Simulation summary

With PET-OMat-S (machine-learned potential), we obtain for NiCuAl5 [R3m, #160] (remark: without LO-TO splitting) a top optical phonon of 330 cm-1.
With LDA (VWN), we obtain for B1 CaO a calculated band gap of 3.45 eV. As measured, it has a band gap of 7.03 eV.
Calculations on HfNbCr2Mo4 [P4/mmm, #123] ([001] axis strained uniaxially by +2%) with PET-OMat-S (machine-learned potential) yield a volume of 15.7 Å³/atom.
With HSE, we obtain for Zr4Co4BiSb3 [P-43m, #215] a calculated band gap of 1.47 eV.
Calculations on Fe6Co5Ni [Cmmm, #65] ((001) biaxial strain, ε = -0.5%) with CHGNet 0.3.0 (machine-learned potential) (remark: doubtful: it relaxed to a cell whose proportions differ from the given one's by over 8%) yield an energy relative to the unstrained cell of 0.227 meV/atom and a mean in-plane stress, positive in tension of -0.575 GPa.
With PET-OMAD-S (machine-learned potential), we obtain for Al3P2As [P3m1, #156] an elastic constant C44 of 34.84 GPa, a Poisson's ratio (Hill average) of 0.282, a Vickers hardness (empirical estimate) of 6.018 GPa, a longitudinal speed of sound in a polycrystal of 6.799 km/s, a transverse speed of sound in a polycrystal of 3.747 km/s and an elastic Debye temperature of 449.0 K.
Calculations on Pb2SnHf3O9 [P4/mmm, #123] with SevenNet-l3i5 (machine-learned potential) yield an energy of formation of -2.51 eV/atom.
With DFT-LDA, we obtain for TiSnS3Se [P3m1, #156] ((0001) biaxial strain, ε = -1.5%) an energy relative to the unstrained cell of 5.091 meV/atom and a mean in-plane stress, positive in tension of -2.738 GPa.
With RPBE, we obtain for La3Ge2N3O4 [Immm, #71] a volume of 13.6 Å³/atom.
With BLYP, we obtain for CoRu [P63/mmc, #194] a lowest optical phonon at the zone centre (negative if imaginary) of 110.4 cm⁻¹.
With r²SCAN, we obtain for BaSi2 [P4132, #213] (at the lattice parameters of SrSi2) (remark: without LO-TO splitting) a top optical phonon of 414 cm-1. When BaSi2 (orthorhombic, Pnma) is measured, the highest zone-centre phonon is 486 cm⁻¹ (film, Raman microscopy).
Calculations on Pt4GeSi3 [P21/m, #11] with GGA-PBEsol yield a lattice constant a of 8.195 Å, a lattice constant b of 3.619 Å, a lattice constant c of 8.228 Å, a density of 12.78 g/cm³, a mean distance to the nearest neighbour of 2.433 Å and a β of the conventional cell of 93.40 °.
Calculations on Hf3CN2 [C2/m, #12] ((001) biaxial strain, ε = -3%) with r²SCAN yield a lattice constant a of 16.22 Å, a lattice constant b of 3.123 Å, a lattice constant c of 5.656 Å, a density of 14.13 g/cm³, a mean distance to the nearest neighbour of 2.205 Å and a shortest distance from Hf to its first shell of neighbours of 2.196 Å.
Calculations on HfWO5 [Pmm2, #25] with GGA-PBE (remark: doubtful: it includes the strain energy of another functional's geometry) yield an energy of formation of -2.54 eV/atom.
Calculations on Y2SSe2 [P-6m2, #187] with GGA-PBE yield a lattice constant a of 4.376 Å, a lattice constant c of 9.061 Å, a density of 4.064 g/cm³ and a mean distance to the nearest neighbour of 2.775 Å.
With PET-OMat-S (machine-learned potential), we obtain for Fe2Co3Ni3 [Pmmm, #47] a volume of 11.0 Å³/atom.